Formula  Symmetry  Case  Method  Result  measured
AlIn3N4  Pmm2  -  PBE+D3(BJ)  calculated band gap 0.00 eV  -
CdZnS2  P3m1  (0001) in-plane biaxial strain of +0.5%  DFT-LDA  hole mass (harmonic mean over directions) 0.390 m_e; energy relative to the unstrained cell 0.309 meV/atom; mean in-plane stress, positive in tension 0.617 GPa  -
Ta2W2CN3  Imm2  [100] axis strained uniaxially by +2.4%  SCAN  density of states within about 0.2 eV of the Fermi level 0.233 states/eV per atom  -
Ge9Si  I-4m2  +1.2% [001]/[100] shear strain  GGA-PBEsol  mean distance to the nearest neighbour 2.434 Å; shortest distance from Ge to its first shell of neighbours 2.408 Å; longest distance from Ge to its first shell of neighbours 2.460 Å  -
lanthanum orthotantalate (LaTaO4)  C2/c  -  GGA-PBE  mean distance from the La site to its 8 nearest neighbours 2.522 Å  -
InGa3As4  Amm2  -  DFT-LDA  volume 23.7 Å³ per atom  -
Ca6CAs2Te  P4/mmm  -  MACE-MPA-0 (machine-learned potential)  volume 31.6 Å³ per atom  -
HfZr2TiO8  P-42m  -  MACE-MPA-0 (machine-learned potential)  volume 11.2 Å³ per atom  -
Ge2BiSb3Te8  Pm  -  PET-OMAD-S (machine-learned potential)  formation energy -0.03 eV per atom  -
magnesium metagermanate ilmenite  -  -  rigid-ion Morse (force field)  volume 9.9 Å³ per atom  volume = 9.67 Å³/atom (diffraction)
silver metaantimonate (AgSbO3)  R-3  constrained to the KSbO3 lattice  PET-OMAD-S (machine-learned potential)  elastic constant C11 58.09 GPa; elastic constant C12 -15.31 GPa; elastic constant C13 -89.63 GPa; elastic constant C33 -84.08 GPa; elastic constant C44 -24.82 GPa  -
Hf2ZrWC4  C2/m  (100) in-plane biaxial strain of -0.5%  GGA-PBE  density of states within about 0.2 eV of the Fermi level 0.293 states/eV per atom; energy relative to the unstrained cell 1.007 meV/atom; mean in-plane stress, positive in tension -2.828 GPa  -